tetragonal BeZnTe2 (space group I-42d) by HSEsol → formation enthalpy -0.53 eV per atom
trigonal TiBr2 (space group P-3m1) by r²SCANh → formation enthalpy -1.54 eV per atom [measured: formation enthalpy = -397.5 kJ/mol (298 K)]
TlCdO2Cl (space group C2/m) by HSE06 → formation enthalpy -0.87 eV per atom
rhombohedral Cr4Cd2SeS7 (space group R3m) by r²SCAN → formation enthalpy -0.99 eV per atom
monoclinic NiLiO2 (space group P21/c) by r²SCAN → formation enthalpy -1.55 eV per atom [measured: NiLiO2 (R-3m): formation enthalpy = -593.2 kJ/mol (powder, 298 K, high-temperature oxide melt drop solution calorimetry)]
rhombohedral Mn2Ca2AsCl5 (space group R-3m) by r²SCAN+U+rVV10 → formation enthalpy -1.93 eV per atom
triclinic Sc3Fe5O12 (space group P1) by r²SCAN → formation enthalpy -2.44 eV per atom
LuRh3B (space group Pm-3m) by r²SCAN → formation enthalpy -0.85 eV per atom
NbSBr (space group P21/m) by r²SCAN+rVV10 → formation enthalpy -1.21 eV per atom
tetragonal CuLiF4 (space group I4/mcm) by r²SCAN → formation enthalpy -2.10 eV per atom
rhombohedral SnCoO3 (space group R3c) by r²SCAN → formation enthalpy -1.53 eV per atom
SrAcCuSe3 (space group Cmcm) by HSE06 → formation enthalpy -1.78 eV per atom
Ruddlesden–Popper Co3La4O10 (space group I4/mmm) by r²SCAN → formation enthalpy -2.70 eV per atom
orthorhombic CoMoO5P (space group Pnma) by r²SCAN+U → formation enthalpy -2.08 eV per atom
trigonal IrSeBr (space group P-3) by r²SCAN+D4 → formation enthalpy -0.34 eV per atom
Li2Mn3AlO8 (space group C2/m) by r²SCAN+U → formation enthalpy -2.33 eV per atom
1:2 ordered perovskite Nb2MgBa3O9 by PBE → formation enthalpy -2.92 eV per atom
tetragonal NiMn2Li3As3 (space group P4/nmm) by r²SCAN → formation enthalpy -0.65 eV per atom
Tl5Nb2S4Cl9 (space group Immm) by PBE → formation enthalpy -1.06 eV per atom
tetragonal MnZnCs2F6 (space group P4/mmm) by r²SCAN → formation enthalpy -2.87 eV per atom
tetragonal NiLiOF (space group P4/nmm) by r²SCAN+U → formation enthalpy -2.18 eV per atom
hexagonal Al2GaBC (space group P63/mmc) by r²SCAN → formation enthalpy 0.03 eV per atom
monoclinic Cu8K3S6 (space group C2/m) by r²SCAN → formation enthalpy -0.61 eV per atom
Ca5Mn2O8 (space group Immm) by r²SCAN+U → formation enthalpy -2.85 eV per atom